According to TM, chalcopyrite LiInS2 in I-42d has a directionally averaged hole effective mass (harmonic mean) of 0.684 m_0.

At the DFT (PBEsol) level, AcSBr in P4/nmm shows a calculated band-gap energy of 3.05 eV.

At the DFT (r2SCAN) level, InAgAu2 in I-4m2, No. 119 shows a DOS near E_F (about ±0.2 eV) of 0.278 states/eV per atom, a ⟨v_F⟩ of 11.54 10⁵ m/s, an unscreened plasma energy averaged over polarisation directions of 7.648 eV, an in-plane Drude plasma frequency of 7.991 eV, a bare c-axis plasma frequency ω_p,c of 6.910 eV and a ⟨ρλ⟩ (orientational average) of 10.84 10⁻¹⁶ Ω m².

At the DFT (r2SCAN) level, MgSiPAs in I212121, No. 24 shows a unit cell dimension a of 5.779 angstrom, a length of lattice vector b of 5.854 angstrom, a c-axis length of 10.44 angstrom, a ρ_calc of 2.977 g/cm3 and a mean nearest-neighbour distance of 2.359 angstrom.

At the PBE0 level, Li3YAs2 in P-3m1 shows an atomic volume of 17.3 Å³/atom.

At the r2SCAN+rVV10 level, HgCdO2 in I-42d, No. 122 shows a formation energy from the elements of -0.72 eV atom⁻¹.

At the optB88-vdW level, Zr3Mn3Co3Si2Ge in Imm2 shows a calculated band-gap energy of 0.18 eV.

At the hybrid DFT (HSE06) level, KNaTl2O2 in Cm shows a wavenumber of the lowest-lying optical phonon at the Brillouin zone centre (negative if imaginary) of 52.51 cm-1.

At the DFT (LDA) level, Zr2SSe2Te in Cm, No. 8 (remark: doubtful: it includes the strain energy of another functional's geometry) shows a formation energy from the elements of -1.29 eV atom⁻¹.

According to PET-OMat-S (machine-learned potential), arsenopyrite-type FeAsTe has a wavenumber of the lowest-lying optical phonon at the Brillouin zone centre (negative if imaginary) of 91.43 cm-1.

At the DFT (PBEsol) level, CrCuSe2 in R3m, No. 160 shows a formation energy from the elements of -0.32 eV atom⁻¹.

According to SevenNet-0 (machine-learned potential), BiCd2ScO6 in R3, No. 146 has a formation energy from the elements of -1.63 eV atom⁻¹.

According to DFT (r2SCAN), ZnBaOSe in P63mc, No. 186 (in the BaZnOS lattice) has a mean nearest-neighbour distance of 2.181 angstrom and an average distance from the Se site to its 3 nearest neighbors of 2.492 angstrom.

At the MACE-MPA-0 (machine-learned potential) level, GaZnTaSi in I-4m2, No. 119 shows a compression modulus of 138 GPa.

At the DFT (LDA) level, CdZnGe2Bi4 in I-4, No. 82 shows a compression modulus of 45 GPa.

At the SCAN level, Tl2MgSiSe4 in I-42m, No. 121 (biaxial ε_∥ = +1%, (001) plane) shows a calculated minimum direct band gap of 0.948 eV.

At the r2SCAN+rVV10 level, Sn2OH2 in C2/m (on the lattice of Sn2OF2) (remark: without LO-TO splitting) shows a highest-frequency Γ mode without LO–TO splitting of 1315 cm-1.

At the hybrid DFT (HSE06) level, HfBi2SrO6 in R3, No. 146 (P = 9 GPa) shows a wavenumber of the lowest-lying optical phonon at the Brillouin zone centre (negative if imaginary) of 89.87 cm-1.

At the DFT (r2SCAN) level, Au2TiF6 in P-31m (remark: doubtful) shows an effective mass of electrons of 0.82 m_0.

According to DFT (PBEsol), Al3Ag in P4/nmm, No. 129 (remark: doubtful: the k-mesh, or the interpolation on it, may be too coarse) has a DOS near E_F (about ±0.2 eV) of 0.312 states/eV per atom.

At the SOGGA level, SrLiP in R-3m, No. 166 shows a directionally averaged hole effective mass (harmonic mean) of 0.725 m_0.

In the lab, unstrained Cu2GeS3 (Cc) shows a band gap of 1.65 eV (powder, 295 K, quantum-efficiency edge). According to hybrid DFT (HSE06), Cu2GeS3 in Imm2, No. 44 (ε = -2.25% along [010], all other strain components zero) (remark: doubtful) has a calculated band-gap energy of 0.72 eV.

At the DFT (r2SCAN) level, RuHf2 in P-3m1, No. 164 shows a calculated band-gap energy of 0.00 eV.

According to DFT (PBEsol), MgNa2Cl4 in Cmmm, No. 65 (remark: without LO-TO splitting) has a highest-frequency Γ mode without LO–TO splitting of 305 cm-1.